CaAuGa (Pnma): calculated and measured properties

### Volume
| source | value | notes |
|---|---|---|
| r2SCAN+rVV10 | 20.88 Å³/atom | calculated |
| PBEsol | 20.71 Å³/atom | calculated |
| PBE | 21.83 Å³/atom | calculated |
| r2SCAN | 21.2 Å³/atom | calculated |
| SevenNet-l3i5 (machine-learned potential) | 21.89 Å³/atom | calculated |
| MACE-MPA-0 (machine-learned potential) | 21.88 Å³/atom | calculated |
| measured | 21.31 Å³/atom | diffraction |